TaReS2Se2 (space group P-6m2) | r2SCAN | net moment 0.08 μB per atom
Nb4BCO2 (space group P-3m1) | SevenNet-0 (machine-learned potential) (remark: without LO-TO splitting) | top optical phonon 642 cm⁻¹
Al4P2AsSb (space group Pmm2), at p = 6 GPa | GLLB-SC | theoretical smallest direct gap 1.120 eV
WSSe (space group R3m) | LAK | theoretical band gap 1.15 eV [experimental value: WSSe (R3m): optical gap 1.77 eV (film, 1 layer, 295 K, micro-photoluminescence peak)]
matlockite-type SrFBr (space group P4/nmm), +5.4% shear strain between [001] and [110] | PBE+D3+SOC | mean electron mass 0.52 electron masses
WMoS4, two-dimensional crystal, ε_biax = -1% in plane | Stillinger-Weber (force field) | energy relative to the unstrained cell 2.615 meV/atom | mean in-plane stress, positive in tension -1.524 N/m
Hf3SnO8 (space group P-4m2), at p = 6 GPa | r2SCAN | volume 10.8 Å³ per atom
LaBiAl2O6 (space group Imm2) | rSCAN (remark: doubtful: it includes the strain energy of another functional's geometry) | energy of formation -3.01 eV per atom